Calculated properties

| formula | symmetry | case | theory | calculated smallest direct gap [eV] | measured |
|---|---|---|---|---|---|
| YAlPAs | P3m1 | - | r²SCAN+rVV10+SOC | 1.645 | - |
| NaLiCd2I6 | Cm | - | PBEsol | 2.226 | - |
| SrZrF6 (strontium hexafluorozirconate) | Cmme, orthorhombic | cell parameters taken from BaZrF6 | HSE06 | 8.501 | - |
| ordered Cd0.25Zn0.75Se | R3m, rhombohedral | (11-20) plane strained biaxially by +2.4%, remaining dimensions unchanged | GW (G0W0 from r²SCAN) | 1.745 | Cd0.25Zn0.75Se (alloy, F-43m): band gap 2.46 eV (film, 15 K, photoluminescence) |
| MgCaZn3O5 | Imm2 | - | SG4 | 1.401 | - |
| Ba2CaB2Te2Se4 | P-1 | - | HSE06 | 2.380 | - |
| K2AlTlI6 | R3 | - | HSE06 | 2.931 | - |
| Al2Te5 | Cmc2_1, orthorhombic | biaxial ε∥ = +1%, (001) plane | r²SCANh+SOC | 1.691 | - |
| Rb2LiSbCl6 | Fm-3m, cubic | cell parameters taken from Rb2LiAlCl6 | CAM-B3LYP | 7.077 | - |
| Ge3Se4O2 | P1 | +2.4% biaxial strain in the (010) plane | DD-r²SCANH | 2.620 | - |
| MgSnP2 | I-42d, tetragonal | +2.4% strain applied along the [110] axis | HSE06 | 2.004 | - |
| AlSiP | P3m1, trigonal | -3% strain applied along the [0001] axis | r2SCAN | 1.959 | - |